hexagonal In4Se3S in P63mc, hexagonal | r2SCAN+rVV10 | formation energy: -0.66 eV/atom
tetragonal Hf2Ga in I4/mcm, tetragonal | r2SCAN+rVV10 | formation energy: -0.48 eV/atom
monoclinic CaAgZn in C2/m, monoclinic | r²SCAN | formation energy: -0.30 eV/atom
FeRhAl2 in P4/mmm | r²SCAN | formation energy: -0.66 eV/atom
monoclinic Hg12Cd11NiO24 in C2/m, monoclinic | r²SCAN | formation energy: -0.84 eV/atom
Ba2BeN2 in C2/m | r²SCAN | formation energy: -0.84 eV/atom
tetragonal La4SiO2 in I4/mmm, tetragonal | r²SCAN | formation energy: -1.89 eV/atom
tetragonal PbTe2 in I4/mcm, tetragonal | r2SCAN+rVV10 | formation energy: -0.28 eV/atom
Mg3BeFe4P16O48 in P2 | r2SCAN+U | formation energy: -2.46 eV/atom
rhombohedral BaYMg17 in R3m, rhombohedral | LDA | formation energy: -0.04 eV/atom
orthorhombic La3AuN in Pnma, orthorhombic | r²SCAN | formation energy: -1.03 eV/atom
tetragonal ThAsS in P4/nmm, tetragonal | r²SCAN | formation energy: -1.76 eV/atom
cubic Zn26SnS27 in F-43m, cubic | r2SCANh | formation energy: -0.97 eV/atom
trigonal Ru16C in P-3m1, trigonal, spin-paired calculation | r²SCAN | formation energy: 0.10 eV/atom
vanadium aluminum carbide MAX phase | PBEsol | formation energy: -0.57 eV/atom; vs measured: formation enthalpy -188 kJ/mol (give or take 0.037, at 298 K, from a reaction's equilibrium temperature)
tetragonal Mg3Ag2 in I4/mmm, tetragonal | r²SCAN | formation energy: -0.17 eV/atom
trigonal Rb3Y(BO3)2 in P-3m1, trigonal | r²SCAN | formation energy: -2.65 eV/atom
monoclinic K7NaPb4Cl16 in Cm, monoclinic | r2SCAN+rVV10 | formation energy: -1.92 eV/atom
orthorhombic TcAl2 in Cmcm, orthorhombic | r²SCAN | formation energy: -0.52 eV/atom
Zn4CrSn3P16O48 in P1 | r²SCAN | formation energy: -2.13 eV/atom
clausthalite (lead selenide) | r2SCAN+rVV10 | formation energy: -0.67 eV/atom; vs measured: formation enthalpy -99.6 kJ/mol
cubic Cu3AsTe4 in P-43m, cubic | r²SCAN | formation energy: -0.06 eV/atom
orthorhombic Ta5W3 in Pmmm, orthorhombic, spin-paired calculation | r²SCAN | formation energy: -0.07 eV/atom
monoclinic AgSbSO2F6 in P21/c, monoclinic | r²SCAN | formation energy: -1.91 eV/atom
monoclinic Ti2VO5 in C2/c, monoclinic | r2SCAN+U | formation energy: -3.04 eV/atom
tetragonal CdZnGe2As4 in I-4, tetragonal | r2SCAN+rVV10 | formation energy: -0.16 eV/atom
Rb2LiTbCl6 in Fm-3m | r2SCAN+rVV10 | formation energy: -2.48 eV/atom
GeSb2Te4 in R3m | HSE06+D3 | formation energy: -0.11 eV/atom; vs measured: GeSb2Te4 (layered tetradymite-like, R-3m): formation enthalpy -79.14 kJ/mol, or -0.1172 eV/atom (298 K, silver-saturated, extrapolated from 455-505 K, EMF of galvanic cells)
inverse trirutile Cr2WO6 | r²SCAN | formation energy: -2.40 eV/atom
orthorhombic Mn5Os3 in Amm2, orthorhombic, spin-paired calculation | r²SCAN | formation energy: 0.29 eV/atom
Ta5Ga3 in I4/mcm | r²SCAN | formation energy: -0.33 eV/atom; vs measured: formation enthalpy -226.4 kJ/mol (powder, direct synthesis calorimetry at 1373 K)
orthorhombic NaNpO4 in Cmmm, orthorhombic | r²SCAN | formation energy: -2.54 eV/atom